Calculated properties

Within r2SCAN meta-GGA, Si3 Tc5 (P6_3/mcm) is found to have a formation energy of -0.4 eV per atom. Within r2SCAN meta-GGA, C3 Cl1 Sr1 (P2_1/m) is found to have a volume of 15 Å³ per atom. Ag2 As1 Br1 Hg2 I2 (P-4m2) was studied in r2SCAN meta-GGA, where its magnetic moment equals 0.0 μB per atom. Lu1 O1 Se1 (C2/m) was studied in r2SCAN meta-GGA, where its density equals 8.39 g/cm³, its energy above competing phases equals 194 meV/atom and its cohesive energy equals 5.83 eV/atom. Within r2SCAN meta-GGA, the (100) face of Au2 O8 Pd5 (C2/m) (remark: may be polar) is found to have a surface energy of 1.1 J/m². Within Boltzmann equation in PET-MAD, on a structure that the potential relaxed and DFT didn't, As1 S2 Tl1 (Cc) (temperature: 300) is found to have a share of the lattice thermal conductivity that is tunnelling between modes at 300 K by the Boltzmann equation in a learned potential of 21.68 %, a share of the heat-carrying phonons' scattering that is by four-phonon collisions at 300 K by the Boltzmann equation in a learned potential of 19.3 %, a free path beyond which half of the heat is carried at 300 K by the Boltzmann equation in a learned potential of 5.1 nm, a lattice thermal conductivity along a at 300 K by the Boltzmann equation in a learned potential of 0.51 W/(m K), a lattice thermal conductivity along b at 300 K by the Boltzmann equation in a learned potential of 0.24 W/(m K) and a lattice thermal conductivity along c at 300 K by the Boltzmann equation in a learned potential of 0.79 W/(m K). As measured, As1 S2 Tl1 (P21/c) has a thermal conductivity of 0.95 W/(m K) (300 K). Within r²SCAN+rVV10, As1 Ru1 Se1 (P2_1/c) is found to have a shear modulus of 104 GPa and a Young's modulus of 254 GPa. The (151) face of Ca1 Pb5 (Cmmm) was studied in r2SCAN meta-GGA, where its work function equals 3.7 eV. LaSbS4 (I41/a) was studied in HSE06 hybrid DFT, where its computed least direct gap equals 1.69 eV, its density equals 4.28 g/cm³ and its energy above competing phases equals 136 meV/atom. Within r2SCAN meta-GGA, SrLa2Bi2O2 (I4/mmm) is found to have a least plasma energy over polarisations of 0.15 eV, a ratio of the second-greatest to the greatest of the three principal plasma energies of 1, a share of sunlight that a flat surface absorbs of 46 %, a transmittance of daylight through a film 10 nm thick of 86 %, a plasmonic quality −ε1/ε2 at 633 nm of 0.00 and a reflectance at 633 nm of 60 %. Mo3 N4 Ti1 (Fmm2) was studied in Meep, on r²SCAN (remark: a lower bound), where its wire-grid extinction ratio at 365 nm equals 67.6 dB. Within r2SCAN meta-GGA, Be4 C5 Sc2 (C2/m) is found to have a formation energy of -0.3 eV per atom. MnAl4As2P2Se (Imm2) was studied in HSE06 hybrid DFT, where its computed band gap equals 2.2 eV. Within Boltzmann equation in PET-MAD, on a structure that the potential relaxed and DFT didn't, CdSnP2 (I-42d) (temperature: 300) is found to have a share of the lattice thermal conductivity that is tunnelling between modes at 300 K by the Boltzmann equation in a learned potential of 0.66 %, a share of the heat-carrying phonons' scattering that is by four-phonon collisions at 300 K by the Boltzmann equation in a learned potential of 15.6 %, a free path beyond which half of the heat is carried at 300 K by the Boltzmann equation in a learned potential of 339.5 nm, a lattice thermal conductivity along a at 300 K by the Boltzmann equation in a learned potential of 17.33 W/(m K), a lattice thermal conductivity along b at 300 K by the Boltzmann equation in a learned potential of 17.33 W/(m K) and a lattice thermal conductivity along c at 300 K by the Boltzmann equation in a learned potential of 17.77 W/(m K). Experimentally, CdSnP2 (I-42d) has a thermal conductivity of 14 W/(m K) (chalcopyrite, 300 K). Within r2SCAN meta-GGA, the (102) face of Bi2 Rh2 Sr1 (P4/nmm) is found to have a surface energy of 0.8 J/m². Within r²SCAN+U, La5V2O12 (C2) (remark: without scattering by spins) is found to have a lattice thermal conductivity along a at 300 K by the Boltzmann equation in r2SCAN+U of 2.50 W/(m K), a lattice thermal conductivity along b at 300 K by the Boltzmann equation in r2SCAN+U of 2.39 W/(m K), a lattice thermal conductivity along c at 300 K by the Boltzmann equation in r2SCAN+U of 2.01 W/(m K), a lattice thermal conductivity in its best direction at 300 K by the Boltzmann equation in r2SCAN+U of 2.65 W/(m K) and a mean lattice thermal conductivity with one isotope of each element at 300 K by the Boltzmann equation in r2SCAN+U of 2.34 W/(m K).